First-principles data

Compound & Symmetry & Case & Method & Result & experiment \\
\hline
LiHgSI & Pna2$_{1}$ & - & r²SCAN+rVV10 & ΔE$_{f}$ -0.81 eV/atom & - \\
AuSi & Cmcm & - & r²SCAN & computed VBM–CBM gap 0.00 eV & - \\
YVO$_{4}$ & I4$_{1}$/amd & temperature: 300, grain: 20 & Boltzmann equation in PET-MAD, on a structure that the potential relaxed and DFT didn't & average phonon thermal conductivity at 300 K from Boltzmann transport with an ML potential 9.34 W/m·K; lattice thermal conductivity along the most conductive direction at 300 K from the Boltzmann transport equation with a machine-learned potential 13.19 W/m·K; lattice thermal conductivity along the least conductive direction at 300 K (BTE, machine-learned potential) 7.41 W/m·K; max-to-min anisotropy ratio of the phonon thermal conductivity at 300 K from BTE calculations with a machine-learned force field 1.78; MLIP-BTE average κ$_{lat}$ at 300 K with no isotope scattering 9.36 W/m·K; mean frequency-normalised phonon linewidth at 300 K from MLIP-based Boltzmann transport 1.7 % & thermal conductivity 9.5 W/(m K) (single crystal, along c, undoped, approximate literature average) \\
NbSe$_{2}$I$_{2}$ & C2/m & - & r²SCAN & optical dielectric constant calculated with r2SCAN 6.87 & - \\
Ca2MgWO6 & R3 & - & r²SCAN & magnetic moment 0.00 μB per atom & - \\
CsAg$_{3}$S$_{8}$ & R-3m & - & r²SCAN & ΔE$_{f}$ -0.15 eV/atom & - \\
CsLaW2O8 & R-3 & - & r²SCAN, of the electrons alone, at long wavelengths & refractive index (RI) 1.716; birefringence 0.053 & - \\
NbSi$_{2}$P$_{4}$H & P6$_{3}$/mmc & - & r²SCAN, of the electrons alone, at long wavelengths & birefringence 0.486; refractive index (RI) 3.270 & - \\
Sr(N$_{3}$)$_{2}$ & Fddd & - & r²SCAN & mass density 2.73 g cm⁻³; decomposition energy ΔE$_{d}$ (compound minus competing phases) 44 meV atom⁻¹; cohesive energy (E$_{coh}$) 4.59 eV/atom & density 2.73 g/cm³ \\
InBi & P4/nmm & - & vdW-DF-cx & atomic volume 29.4 Å3/atom & volume 29.88 Å³/atom (diffraction) \\
Th$_{2}$COCl$_{2}$ & P-4m2 & temperature: 300 & Boltzmann equation in r²SCAN & average κ$_{L}$ at 300 K (BTE, r2SCAN) 4.19 W/m·K & - \\
Cr2SeCl2 & P63/mmc & - & HSE & computed VBM–CBM gap 0.00 eV & - \\
RbNbS$_{2}$ & R3m & gap: HSE06, wavelength: 589, thickness: 500 & r²SCAN+rVV10 with independent particles and HSE06's gap, at long wavelengths & zero-frequency IPA refractive index n(0) 3.24; Δn(ω→0) in the IPA 0.796 & - \\
OsPS & P2$_{1}$/c & - & HSE & computed VBM–CBM gap 2.26 eV & - \\
YAgS$_{2}$ & I4$_{1}$md & - & r²SCAN & computed min. direct gap 2.52 eV & - \\
RaGaGeH & P3m1 & - & r²SCAN & highest Γ-point phonon frequency without LO–TO splitting 1235 cm^-1; strongest IR peak intensity normalized to the sum of all IR intensities 49 %; IR intensity of the strongest mode 4355 km/mol per formula unit; ΣI_IR/V (all modes) 97.97 km/mol per Å³ & - \\
Pd2Cu3Zn4In & R-3m & - & r²SCAN & mass density 9.26 g cm⁻³; decomposition energy ΔE$_{d}$ (compound minus competing phases) 52 meV atom⁻¹; cohesive energy (E$_{coh}$) 3.07 eV/atom; DOS at E$_{F}$ 0.27 per eV per atom & - \\
Al2SnTe4 & R-3m & - & GGA-PBEsol & atomic volume 32.5 Å3/atom & - \\
LiMgIn & I4mm & - & GGA-PBEsol & ΔE$_{f}$ -0.21 eV/atom & - \\
In2AsSeBr & P3m1 & - & HSE & magnetic moment 0.00 μB per atom & - \\
YAgAl$_{2}$ & R-3m & - & r²SCAN & mass density 5.34 g cm⁻³; decomposition energy ΔE$_{d}$ (compound minus competing phases) 14 meV atom⁻¹; cohesive energy (E$_{coh}$) 4.00 eV/atom; DOS at E$_{F}$ 0.51 per eV per atom & - \\
Ra2LaI2Br5 & P21/m & - & r²SCAN+rVV10 & ΔE$_{f}$ -2.28 eV/atom & - \\
LiZr$_{3}$PO$_{5}$ & P3m1 & - & HSE & ΔE$_{f}$ -2.81 eV/atom & - \\
KPd$_{3}$As$_{4}$ & P6/mmm & - & r²SCAN & minimum optical vibrational frequency -49 cm^-1; highest Γ-point phonon frequency without LO–TO splitting 306 cm^-1 & - \\
RbF2 & I4/mmm & - & r²SCAN+rVV10 & dn_avg/dP 27.18 10⁻³ per GPa; maximum stress-optic coefficient 81.8 per TPa; highest AO figure of merit for longitudinal acoustic waves 57.8 10⁻¹⁵ s³/kg; maximum n⁷p²/(ρv) for Brillouin scattering 793.8 10⁻⁹ m² s/kg & - \\
Li$_{2}$BeCl$_{4}$ & Pmn2$_{1}$ & - & r²SCAN & mass density 1.81 g cm⁻³; decomposition energy ΔE$_{d}$ (compound minus competing phases) 7 meV atom⁻¹ & - \\
BiTeCl & P6$_{3}$mc & - & r²SCAN+rVV10 & ΔE$_{f}$ -0.72 eV/atom & formation enthalpy -165 kJ/mol (give or take 0.023, at 298 K, from vapour pressures) \\
CuN3 & Cmcm & - & r²SCAN & mass density 3.61 g cm⁻³; decomposition energy ΔE$_{d}$ (compound minus competing phases) 556 meV atom⁻¹; cohesive energy (E$_{coh}$) 4.02 eV/atom & CuN3 (tetragonal, I41/a): density 3.26 g/cm³ (298 K) \\
MgGaGe & P4/nmm & - & r²SCAN, from the Fermi surface & mean free-carrier plasma frequency ω$_{pl}$ 7.31 eV & - \\
WS$_{2}$ & R-3m & - & DD-r²SCANH with spin-orbit coupling & DD-r²SCANH direct–fundamental gap difference E$_{g}$,dir − E$_{g}$ 0.38 eV & - \\
BiSnTe4 & P-3m1 & - & r²SCAN+rVV10 & ΔE$_{f}$ -0.17 eV/atom & - \\
BaNb$_{2}$WSe$_{6}$ & P-6 & - & r²SCAN+rVV10 & mass density 6.44 g cm⁻³; cohesive energy (E$_{coh}$) 5.23 eV/atom & - \\